Simulation summary

ordered InSe0.5S0.5 (P-3m1), -4.5% (0001) biaxial strain / PET-OMAD-S+D3(BJ) (machine-learned potential) / average volume per atom: 24.5 Å3/atom
CdMgSn2O6 (R3), -2.4% (11-20) biaxial strain / DFT (PBE) / average volume per atom: 12.2 Å3/atom
In5P2As2Sb (Imm2), -3% biaxial strain in the (001) plane / DFT (LDA) / average volume per atom: 26.8 Å3/atom
Zr4WC5 (R-3m) / PET-OMAD-S (machine-learned potential) / average volume per atom: 12.1 Å3/atom
Mn2CoSn (F-43m) / DFT (PBE) / average volume per atom: 14.4 Å3/atom
Au2PbP2 (Cmcm), +0.75% (001) biaxial strain / vdW-DF-cx / average volume per atom: 21.3 Å3/atom [experiment: unstrained Au2PbP2 (Cmcm): volume = 20.64 Å³/atom (diffraction)]
TaC (P-62m) / DFT (LDA) / average volume per atom: 11.7 Å3/atom [experiment: TaC (Fm-3m): volume = 11.04 Å³/atom (diffraction)]
MgAg2Cd (Fm-3m) / PET-OMAD-S (machine-learned potential) / average volume per atom: 17.8 Å3/atom [experiment: volume = 18.29 Å³/atom (diffraction)]
ordered In0.5Al0.5Sb (P-4m2), +2% (110) biaxial strain / MACE-MPA-0 (machine-learned potential) / average volume per atom: 33.3 Å3/atom
FeSi-type RuGe / SCAN / average volume per atom: 14.1 Å3/atom
LiNbS3 (R3c), -3% biaxial strain in the (0001) plane / r²SCAN+D3(BJ)-ATM / average volume per atom: 18.4 Å3/atom
2H-MoTe2 (P63/mmc), at 1 GPa / DFT (LDA) / average volume per atom: 23.7 Å3/atom [experiment: MoTe2 (P63/mmc) at ambient pressure: volume = 24.96 Å³/atom (diffraction)]